Computed values

Q: What does PET-OMAD-S+D3(BJ) (machine-learned potential) give for Sb2SeTe2 (#12) (remark: without LO-TO splitting)?
A: The top optical phonon is 178 cm⁻¹.
In the lab, Sb2SeTe2 (rhombohedral tetradymite-type, R-3m) shows a highest zone-centre phonon of 168 cm⁻¹ (300 K, polarised micro-Raman).

Q: What does DFT-PBEsol give for Lu2Pd2Pb intermetallic (#127)?
A: The density of states within about 0.2 eV of the Fermi level is 0.538 states/eV per atom.